## HfGe (P-3m1, trigonal)
PET-MAD-S 1.6 (machine-learned potential) results
cell volume per atom: 20.4 Å³/atom

## Pb4SnSSe4 (I4mm, tetragonal)
rev-vdW-DF2 results
cell volume per atom: 28.4 Å³/atom

## Ti2LaKO6 (Amm2, orthorhombic)
DFT (PBE) results
cell volume per atom: 12.3 Å³/atom

## SnIn2CdO4 (P-3m1, trigonal)
r²SCAN+rVV10 results
cell volume per atom: 16.8 Å³/atom

## hexagonal pentatantalum trisilicide (P63/mcm, hexagonal)
DFT (PBE) results
cell volume per atom: 16.1 Å³/atom
lab value: Ta5Si3 (I4/mcm): volume = 15.44 Å³/atom (diffraction)

## ordered Hf0.5Zr2.5Ti2Si3 (Amm2, orthorhombic), biaxial ε_∥ = +3%, (001) plane
DFT (PBE) results
cell volume per atom: 18.3 Å³/atom

## aluminium nitride (Fm-3m, cubic), biaxial ε_∥ = -1%, (001) plane
MEAM (force field) results
cell volume per atom: 8.5 Å³/atom
lab value: unstrained AlN (P63mc): volume = 10.43 Å³/atom (diffraction)

## L10 GaMn (P4/mmm, tetragonal), biaxial ε_∥ = +0.5%, (001) plane
MACE-MPA-0 (machine-learned potential) results
cell volume per atom: 13.9 Å³/atom

## Sn2NiPdAg4 (Pm, monoclinic)
SevenNet-l3i5 (machine-learned potential) results
cell volume per atom: 17.7 Å³/atom

## Sn2GeTe3 (P-3m1)
DFT-LDA results
cell volume per atom: 28.4 Å³/atom

## ordered In0.25Ga0.75S (P3m1, trigonal)
PET-MAD-S 1.6+D3(BJ) (machine-learned potential) results
cell volume per atom: 22.5 Å³/atom

## BaK2Si4 (Ima2, orthorhombic)
PET-OMat-S (machine-learned potential) results
cell volume per atom: 31.1 Å³/atom

## AlCrTaC (P-3m1, trigonal), pressurized to 15 GPa
MACE-MPA-0 (machine-learned potential) results
cell volume per atom: 12.2 Å³/atom

## ZrTiS4 (P-3m1)
MACE-MPA-0+D3(BJ) (machine-learned potential) results
cell volume per atom: 20.6 Å³/atom

## zincblende beryllium selenide, uniaxial strain ε = -1% along [110]
PET-OMAD-S (machine-learned potential) results
cell volume per atom: 16.8 Å³/atom

## hexagonal hafnium diboride, uniaxial strain ε = -0.8% along [0001]
DFT-LDA results
cell volume per atom: 9.5 Å³/atom
lab value: unstrained HfB2 (P6/mmm): volume = 9.90 Å³/atom (diffraction)

## VWTa3C5 (R3m, rhombohedral)
PET-OMat-S (machine-learned potential) results
cell volume per atom: 10.7 Å³/atom

## FeCuCa2O4 (P4/mmm, tetragonal), biaxial ε_∥ = +3.6%, (001) plane
DFT (PBEsol) results
cell volume per atom: 12.3 Å³/atom

## HfZrN2 (P4/mmm), -1% uniaxial strain along [100]
rev-vdW-DF2 results
cell volume per atom: 11.8 Å³/atom

## SnSiO4 (F-43m)
SevenNet-0 (machine-learned potential) results
cell volume per atom: 22.8 Å³/atom

## SnFe3Si (R3m, rhombohedral), biaxial ε_∥ = +1%, (0001) plane
PET-OMat-S (machine-learned potential) results
cell volume per atom: 14.6 Å³/atom

## ordered ZnS0.5Se0.5 (F-43m, cubic)
PET-MAD-S 1.6 (machine-learned potential) results
cell volume per atom: 21.1 Å³/atom

## barium monosilicide (Cmcm, orthorhombic), pressurized to 1 GPa
SevenNet-l3i5 (machine-learned potential) results
cell volume per atom: 30.8 Å³/atom
lab value: BaSi (Cmcm) at ambient pressure: volume = 30.97 Å³/atom (diffraction)

## Sn3SiGe2N6 (C2/m)
DFT (PBEsol) results
cell volume per atom: 12.1 Å³/atom

## ordered Hf0.25Ti0.75O2 (C222, orthorhombic)
DFT (r2SCAN) results
cell volume per atom: 12.1 Å³/atom

## W3TaC2 (P63/mmc, hexagonal)
SevenNet-0 (machine-learned potential) results
cell volume per atom: 12.8 Å³/atom

## CsCl-type PdMn
DFT (PBEsol) results
remark: not the ground state
cell volume per atom: 14.5 Å³/atom
lab value: volume = 15.63 Å³/atom (diffraction)

## ZrSiTe (P4/nmm), +0.5% biaxial strain in the (100) plane
PET-OMat-S+D3(BJ) (machine-learned potential) results
cell volume per atom: 20.4 Å³/atom
lab value: unstrained ZrSiTe (P4/nmm): volume = 21.66 Å³/atom (295 K, diffraction)

## anhydrous magnesium sulfate (I-4, tetragonal)
DFT (PBE) results
cell volume per atom: 17.8 Å³/atom
lab value: MgSO4 (Pnma): volume = 11.30 Å³/atom (4 K, diffraction)

## gallium mononitride, biaxial ε_∥ = +1.5%, (0001) plane
PET-OMat-S+D3(BJ) (machine-learned potential) results
cell volume per atom: 11.8 Å³/atom
lab value: unstrained GaN (P63mc): volume = 11.52 Å³/atom (diffraction)

## MgZnO2 (P3m1), -0.5% biaxial strain in the (0001) plane
rigid-ion Morse (force field) results
cell volume per atom: 11.8 Å³/atom

## PtS2 (P-3m1)
PET-MAD-S 1.6+D3(BJ) (machine-learned potential) results
remark: doubtful: it relaxed to a cell whose proportions differ from the given one's by over 8%
cell volume per atom: 18.5 Å³/atom
lab value: volume = 18.26 Å³/atom (diffraction)